crystal	space group	case	functional	result	experimental value
orthorhombic InGa3Al2N6	C222	-3% biaxial strain in the (001) plane, other dimensions held	DFT-LDA	strain energy per atom 28.82 meV/atom; mean in-plane stress (negative in compression) -14.30 GPa	-
rhombohedral Ca4Au4Si3Ge	R3	-	r²SCAN	volume per atom 23 Å3/atom	-
hexagonal WSi2	-	+1.6% uniaxial strain along [1-100], other dimensions held	r²SCAN	strain energy per atom 4.616 meV/atom; longitudinal stress in uniaxial tension (+) or compression (−) 6.813 GPa	-
cubic Ba3GeO	Pm-3m	-	mTASK	calculated bandgap energy 0.3 eV	Ba3GeO (Pnma): optical gap = 0.58 eV (at an unstated temperature, by diffuse reflectance, on a polycrystal)
trigonal TaMoFe4	P-3m1	+2.4% biaxial strain in the (0001) plane, other dimensions held	r²SCAN	electronic DOS in a window of about ±0.4 eV centered on the Fermi energy 0.903 states/eV per atom; spin polarization around the Fermi energy 3.37 %; highest spin magnetic moment among all atomic sites 2.560 Bohr magnetons	-
trigonal ordered Mg0.5Zn0.5Se	P3m1	+4.5% uniaxial strain along [0001], other dimensions held	r²SCAN	calculated bandgap energy 2.0 eV	-
Rh6PtCu	C2/m	-	r²SCAN	calculated bandgap energy 0.0 eV	-
rhombohedral Li2SiWO6	R-3	R-3 order with 100% unlike pairs	MACE-MPA-0 (machine-learned potential)	volume per atom 11 Å3/atom	-
rhombohedral Fe6Co	R-3m	-	GGA-PBEsol	elastic stiffness coefficient c44 90.75 GPa; VRH Poisson's ratio 0.292; polycrystalline longitudinal sound velocity 6.338 km s⁻¹; shear sound speed (polycrystalline) 3.433 km s⁻¹; Debye temperature from elastic wave velocities 513.5 K	-
hexagonal Fe6GaSi	P-6m2	-	PBEsol+SOC	electronic DOS in a window of about ±0.2 eV centered on the Fermi energy 0.834 states/eV per atom; highest spin magnetic moment among all atomic sites 2.060 Bohr magnetons; maximum absolute m_orb over all atomic sites 0.052 Bohr magnetons	-
Cs3InF4	R3m	-	GGA-PBEsol	calculated minimum direct energy gap 3.642 eV	-
NiPtCu6	P4/nmm	-	r²SCAN	electronic DOS in a window of about ±0.4 eV centered on the Fermi energy 0.382 states/eV per atom	-